Computed values

compound, space group, system, method, unit-cell edge length a [Å], lattice parameter c [Å], density [g/cm^3], ⟨d_NN⟩ [Å], smallest first-neighbour distance of cesium [Å], maximum first-shell Cs–neighbour separation r_max [Å], measured
Cs2Cu2TiSe4, P4_2/mcm, -3% (001) biaxial strain, DFT (PBEsol), 5.610, 14.60, 5.470, 2.669, 3.602, 4.170, "unstrained Cs2Cu2TiSe4 (P42/mcm): a = 5.852 Å (153 K, X-ray diffraction)"